Simulation summary

crystal	space group	case	theory	remark	result	measured
NiAl<sub>2</sub>	I4/mmm	neutral interstitial carbon atom, 27-atom supercell	LDA	-	density of states within about 0.4 eV of the Fermi level 0.334 states/eV per atom	-
GaS	R-3m	-	PBE0@PBE	-	calculated band gap 2.91 eV	GaS (3-layer polytype, R-3m): band gap = 2.55 eV (film, room-temperature photoluminescence)
SnSi<sub>2</sub>CGe<sub>2</sub>(0 1 0)	Cm	7.4 Å thick layer	PBE+D3(BJ)	doubtful: it includes the strain energy of another functional's geometry	surface energy 0.87 J/m²	-
α-NaS(10-10)	-	4.4 Å thick layer	PBEsol	doubtful: it includes the strain energy of another functional's geometry	surface energy 0.40 J/m²	-
4H-Ge(10-10)	P6<sub>3</sub>/mmc	3.5 Å slab, dangling bonds saturated with H	r2SCAN+D3(BJ)	-	electron affinity 3.09 eV	-
Ge2ZrTiO8	I-4	-	PBEsol	-	mean electronic relative permittivity 5.781; long-wavelength refractive index (mean over directions) 2.404; birefringence (extraordinary less ordinary index) -0.094	-
NiO	P4<sub>2</sub>/mmc	-	RPBE	-	formation energy -0.70 eV per atom	NiO (rocksalt, Fm-3m): formation enthalpy = -239.7 kJ/mol (298 K)
AlBP<sub>2</sub>	P-4m2	-	PBEsol	doubtful	mean electronic relative permittivity 10.23; long-wavelength refractive index (mean over directions) 3.198	-
rutile-type ZrO<sub>2</sub>	-	hafnium atom occupying a zirconium lattice site, 1 out of 8	PBEsol	-	substitution energy -0.18 eV	-
NbSiC<sub>2</sub>	P6<sub>3</sub>mc	-	MACE-MPA-0 (machine-learned potential)	-	shear modulus (Hill average) 49.82 GPa; Young's modulus (Hill average) 131.8 GPa; elastic constant C11 206.2 GPa; elastic constant C12 85.32 GPa; elastic constant C13 90.84 GPa; elastic constant C33 172.5 GPa	-
Fe<sub>2</sub>CoAl(1 1 0)	P4/mmm	5.7 Å thick layer	MACE-MPA-0 (machine-learned potential)	-	surface energy 1.94 J/m²	-
AgCu(1 1 0)	P4/nmm	5.9 Å thick layer	r2SCAN	-	surface energy 1.22 J/m²	-